DFT results

* Nd2PtPdP2 [P-6m2], same cell size and shape as La2PtPdP2: PBEsol theoretical band gap 0.0 eV
* ZrGa2Ge [I4/mmm]: PET-OMAD-S (machine-learned potential) lowest q = 0 optical phonon frequency ν_opt (minus sign if imaginary) 83.62 cm⁻¹
* BeMgZn2S4 [P-42m]: PBEsol effective mass of electrons 0.24 m_e
* Zn3TeS2 [I212121], ε_biax = +2% in the (001) plane: r2SCAN lattice parameter along the a axis 4.081 Å, unit cell dimension b 6.858 Å, length of lattice vector c 17.80 Å, D_calc 5.173 g/cc, ⟨d_NN⟩ 2.453 Å, minimum first-shell coordination distance d_min of Zn 2.400 Å
* Nb4Au [I4/m]: PET-OMAD-S (machine-learned potential) cell volume per atom 17 Å3/atom
* ZnAl2TiO6 [R3]: PBEsol average ε_∞ 4.632, static refractive index n(0) averaged over directions 2.152, birefringence Δn (n_e − n_o) -0.098
* GaBP2 [R3m], ε_biax = +2% in the (0001) plane: r2SCAN lowest q = 0 optical phonon frequency ν_opt (minus sign if imaginary) 136.6 cm⁻¹, lattice thermal conductivity at 300 K, averaged over x, y and z 34.27 W/mK, lattice thermal conductivity κ_⊥ (normal to c) at 300 K 33.33 W/mK, c-axis κ_lat at 300 K 36.16 W/mK, κ_l,avg (300 K, no isotope scattering) 36.46 W/mK
* NaMnSe2 [I-4m2]: HSE06 cell volume per atom 24 Å3/atom
* double perovskite barium calcium tungstate [Fm-3m]: QSGW theoretical band gap 5.4 eV; vs measured: Ba2CaWO6 (I4/m): optical gap = 3.6 eV (at room temperature, from the onset of optical absorption)
* LaSeF [R-3m]: r2SCAN (remark: without LO-TO splitting) top zone-centre optical mode 372 cm⁻¹
* BaMg2InGa [Fmm2]: LDA cell volume per atom 26 Å3/atom
* BaSr3Pt2I2 [Pm]: PBEsol electronic DOS in a window of about ±0.4 eV centered on the Fermi energy 0.431 states/eV per atom, VRH shear modulus G 15.55 GPa, E_VRH 40.22 GPa, frequency of the highest optical mode at Γ in the computed cell 142.0 cm⁻¹, formation energy referenced to the P21/m phases of Sr2PtI and Ba2PtI 13.00 meV atom⁻¹, polycrystalline Poisson's ratio ν (Hill average) 0.293
* K2CdGeO4 [I-4]: r2SCAN+D3(BJ) lowest q = 0 optical phonon frequency ν_opt (minus sign if imaginary) 82.30 cm⁻¹, average ε_∞ 3.047, static refractive index n(0) averaged over directions 1.746, birefringence Δn (n_e − n_o) -0.041
* InNiSb [F-43m]: PBEsol+DMFT largest screened d-shell local moment in the paramagnetic phase 0.056 μB, instantaneous d-shell moment (maximum over sites) 0.953 μB, mass enhancement factor 1.166
* Cu5PdSn2 [I4/mmm]: PET-OMAD-S (machine-learned potential) bulk elastic modulus 126 GPa
* Ca3GaN3 [P4/mmm]: HSEsol cell volume per atom 16 Å3/atom
* CdZn3Te4 [P-4m2], +1.6% (001) biaxial strain, out-of-plane dimension fixed: CAM-B3LYP theoretical band gap 4.2 eV
* Au3Cu5 [Cmmm]: PBEsol bulk elastic modulus 171 GPa
* NaTlSe2S [Cm]: PBEsol mean nearest-neighbour distance of Se 2.274 Å
* Zr3Cu2AuAl3 [P-62m]: PET-MAD-S 1.6 (machine-learned potential) ΔH_f -0.5 eV per atom
* TaNi [P4/mmm]: TPSS electronic DOS in a window of about ±0.2 eV centered on the Fermi energy 0.963 states/eV per atom, average electron speed at the Fermi level 4.497 10⁵ m/s
* Cs2Ga2SeTe3 [C2]: r2SCAN+D3(BJ)+SOC reciprocal of the direction-averaged inverse hole effective mass 0.678 m_e
* BaFe2P2 [I4/mmm]: PET-OMAD-S (machine-learned potential) elastic constant C44 52.19 GPa, polycrystalline Poisson's ratio ν (Hill average) 0.220, longitudinal acoustic velocity (polycrystalline average) 5.014 km s⁻¹, polycrystalline transverse sound velocity 3.004 km s⁻¹, Debye temperature derived from elastic moduli 382.9 K
* W3Mn [Cmmm]: PBEsol+SOC net spin moment 0.4 μ_B/atom